{"formula": "Ba2PtO2F2", "sg": "I4/mmm", "xc": "DFT-PBEsol", "cell volume per atom [A^3/atom]": 17.1}
{"formula": "Cd3SnSe4", "sg": "No. 139", "case": "(001) biaxial strain, ε = -3%", "xc": "DFT-PBEsol", "cell volume per atom [A^3/atom]": 22.3}
{"formula": "Rb2UO4 (rubidium monouranate)", "sg": "No. 65", "xc": "r²SCAN+D4", "computed minimum vertical band gap [eV]": 2.296}
{"formula": "AlCo8Nb2Ta", "sg": "No. 160", "case": "ferromagnetic configuration", "xc": "DFT (LDA)", "remark": "doubtful", "magnetic moment [μ_B/atom]": 0.00}
{"formula": "AuCdP", "sg": "No. 194", "case": "in the unit cell of CaAuP", "xc": "SCAN", "mean density of states in a window of roughly ±0.2 eV centred on E_F [states/eV per atom]": 0.291}
{"formula": "WLaO4", "sg": "No. 15", "case": "(010) biaxial strain, ε = +1%", "xc": "DFT-PBEsol", "cell volume per atom [A^3/atom]": 13.5}
{"formula": "AuAl", "sg": "P21/m", "case": "+1% uniaxial strain along [001]", "xc": "hybrid DFT (HSE06)", "cell volume per atom [A^3/atom]": 17.1}
{"formula": "TaYN2O", "sg": "No. 26", "case": "at 5 GPa", "xc": "r²SCAN+rVV10", "computed minimum vertical band gap [eV]": 3.013, "experiment": "TaYN2O (alloy, Pnma) at ambient pressure: band gap = 2.1 eV (diffuse reflectance)"}
{"formula": "Zr2ScFe2Cu", "sg": "I4mm", "xc": "DFT-PBEsol", "cell volume per atom [A^3/atom]": 15.6}
{"formula": "Ag2CaSi2", "sg": "No. 139", "case": "(100) biaxial strain, ε = +1.2%", "xc": "SevenNet-0 (machine-learned potential)", "strain energy per atom [meV per atom]": 1.837, "avg. in-plane stress (+ = tension) [GPa]": 1.252}
{"formula": "LaMoO4", "sg": "I41/amd", "xc": "DFT-PBEsol", "cell volume per atom [A^3/atom]": 15.9}
{"formula": "Sn2Ge2SeSTe2", "sg": "No. 6", "xc": "DFT (r2SCAN)", "cell volume per atom [A^3/atom]": 27.6}
{"formula": "Al4NPAs2", "sg": "No. 115", "xc": "hybrid DFT (HSE06)", "computed E_gap [eV]": 1.44}
{"formula": "Mo4WNb3", "sg": "No. 123", "xc": "MACE-MPA-0 (machine-learned potential)", "ΔH_f [eV atom⁻¹]": -0.11}
{"formula": "Ca2MnS3", "sg": "C2/m", "case": "at 4 GPa", "xc": "DFT-PBEsol", "maximum spin magnetic moment on a single atom [Bohr magnetons]": 4.140}
{"formula": "PtPdSe2O6", "sg": "No. 2", "case": "under uniaxial strain of -2% in the [001] direction", "xc": "r²SCAN+rVV10", "electron effective mass [m₀]": 1.52}